crystal & space group & system & lab value & functional & remark & result \\
\hline
SnZnSe$_{2}$ & P$\bar{6}$m2, #187 & - & - & DFT-LDA & - & ΔE$_{f}$ -0.27 eV/atom \\
tetrataenite (NiFe) & - & (001) in-plane biaxial strain of -1.5% & - & GGA-PBEsol & - & lattice strain Δd/d$_{0}$ of the (001) planes 1.434 % \\
WMo & Cmmm & -1.6% uniaxial strain along [001] & - & PET-OMat-S (machine-learned potential) & without LO-TO splitting & highest phonon wavenumber at q = 0 (without LO–TO splitting) 248 1/cm \\
TaNb$_{3}$AsP$_{3}$ & Pmm2, #25 & - & - & GGA-PBEsol & - & first-shell Ta bond distance (max.) 2.539 Å \\
L12 trinickel silicide & - & - & Young's modulus = 139.3 GPa & GGA-PBE & - & average Fermi velocity 1.632 10⁵ m/s; G$_{H}$ 105.0 GPa; polycrystalline Young's modulus (Hill) 270.4 GPa; elastic modulus C$_{11}$ 313.5 GPa; elastic modulus C$_{12}$ 161.3 GPa; elastic modulus C$_{44}$ 130.3 GPa \\
Sn2Ge2TeO & P4mm & - & - & GGA-PBE & - & density of electronic states g(E) within roughly 0.2 eV on either side of the Fermi level 0.558 states/eV per atom \\
HfTa$_{2}$Nb$_{3}$C$_{6}$ & Cm, #8 & (100) in-plane biaxial strain of -3% & - & GGA-PBEsol & - & first-shell Ta bond distance (max.) 2.201 Å; lattice strain Δd/d$_{0}$ of the (100) planes 2.161 % \\
Cs2NaAlCl6 & Fm-3m & - & - & GGA-PBE & - & incompressibility 20 GPa \\
antimony & P4/mmm, #123 & - & - & RPBE & - & density of electronic states g(E) within roughly 0.4 eV on either side of the Fermi level 0.556 states/eV per atom \\
BaPbSn$_{2}$O$_{6}$ & P4/mmm, #123 & - & - & HSE06@PBE & - & theoretical smallest direct gap 3.568 eV \\
Ruddlesden-Popper Sr2ZrO4 & I4/mmm & +2.4% biaxial strain in the (001) plane, other dimensions held & - & HSE06@PBE & - & theoretical band gap E$_{g}$ 4.95 eV \\
Sc$_{2}$Ge$_{2}$Te$_{5}$ & P$\bar{3}$m1, #164 & (10$\bar{1}$0) in-plane biaxial strain of -1.6% & - & DFT-LDA & - & strain energy E$_{s}$ 3.940 meV/atom; mean in-plane stress σ$_{∥}$ (positive = tensile) -1.509 GPa \\
ordered RuGe$_{0.25}$Si$_{0.75}$ & R3, #146 & (0001) in-plane biaxial strain of +3% & - & HSE06 hybrid DFT & doubtful & theoretical smallest direct gap 0.687 eV \\
MoSSe & - & 2D form & - & HSE03 & - & ionisation energy 5.88 eV \\
Ge$_{5}$SSe$_{2}$Te$_{2}$ & Cm, #8 & (001) in-plane biaxial strain of -4.5% & - & PET-OMAD-S (machine-learned potential) & - & mean atomic volume 22.7 A^3/atom \\
rock-salt InN & Fm-3m & on the lattice of HfN & InN (F-43m): highest zone-centre phonon = 457 cm⁻¹ (film, Raman scattering) & GGA-PBE & without LO-TO splitting & highest phonon wavenumber at q = 0 (without LO–TO splitting) 348 1/cm \\
BaFI & F$\bar{4}$3m, #216 & P = 4 GPa & - & SevenNet-0+D3(BJ) (machine-learned potential) & without LO-TO splitting & highest phonon wavenumber at q = 0 (without LO–TO splitting) 145 1/cm \\
KIn2CAs & P4mm & - & - & PET-OMat-S (machine-learned potential) & - & ΔE$_{f}$ 0.43 eV/atom \\
palladium & I4/mmm, #139 & - & Pd (Fm-3m): volume = 14.75 Å³/atom (diffraction) & SevenNet-l3i5 (machine-learned potential) & - & mean atomic volume 15.7 A^3/atom \\
cubic double perovskite BYNO & - & (001) in-plane biaxial strain of -0.75% & - & GGA-PBEsol & doubtful & harmonic mean of the directional hole effective masses 1.392 m₀ \\
Fe$_{3}$Co$_{2}$Ni & Cmmm, #65 & (001) in-plane biaxial strain of +2% & - & EAM (force field) & doubtful: it relaxed to a cell whose proportions differ from the given one's by over 8% & strain energy E$_{s}$ 2.941 meV/atom; mean in-plane stress σ$_{∥}$ (positive = tensile) 2.151 GPa \\
ZrMoSi$_{4}$ & P2, #3 & uniaxially strained by -0.8% along [001] & - & DFT-LDA & - & density of electronic states g(E) within roughly 0.4 eV on either side of the Fermi level 0.301 states/eV per atom; strain energy E$_{s}$ 0.840 meV/atom; σ (uniaxial, tension positive) -2.273 GPa \\
Hf$_{2}$ZrTi$_{2}$N$_{5}$ & R$\bar{3}$m, #166 & uniaxially strained by +1.5% along [0001] & - & GGA-PBE & - & mean atomic volume 11.0 A^3/atom \\
ZrSiO4 & Cmmm & - & - & PET-MAD-S 1.6 (machine-learned potential) & - & lowest optical phonon frequency at Γ (imaginary shown as negative) 145.3 1/cm \\
WSSe & P$\bar{3}$m1, #164 & - & - & r2SCAN meta-GGA & - & average electron effective mass 0.66 m₀ \\
Sc$_{2}$Se$_{2}$Te & - & 2D form & - & GGA-PBE & doubtful & ionisation energy 5.39 eV \\
Ca3NSb & Pm-3m & - & - & GGA-PBEsol & - & average electron effective mass 0.13 m₀ \\
WPb$_{2}$ & P6$_{2}$22, #180 & (0001) in-plane biaxial strain of -2% & - & GGA-PBE & - & density of electronic states g(E) within roughly 0.2 eV on either side of the Fermi level 0.479 states/eV per atom \\
ZrSnS$_{2}$Se$_{2}$ & - & 2D form & - & RPBE & doubtful & electron work function 6.16 eV \\
Ge$_{2}$SbAlSe$_{5}$ & P3m1, #156 & (0001) plane strained biaxially by +1.6%, remaining dimensions unchanged & - & HSE06@PBE & - & theoretical smallest direct gap 0.850 eV \\
Ni3Fe & Pmmn & - & Ni3Fe (Pm-3m): ordered moment = 2.75 μB (for Fe, neutron diffraction) & DFT-LDA & - & density of electronic states g(E) within roughly 0.2 eV on either side of the Fermi level 0.944 states/eV per atom; spin polarization near the Fermi level -60.86 %; largest atomic spin magnetic moment 2.681 Bohr magnetons \\
ScPb$_{2}$TaO$_{6}$ & Pmm2, #25 & (001) in-plane biaxial strain of -0.5% & - & GGA-PBEsol & - & strain energy E$_{s}$ 0.573 meV/atom; mean in-plane stress σ$_{∥}$ (positive = tensile) -1.152 GPa \\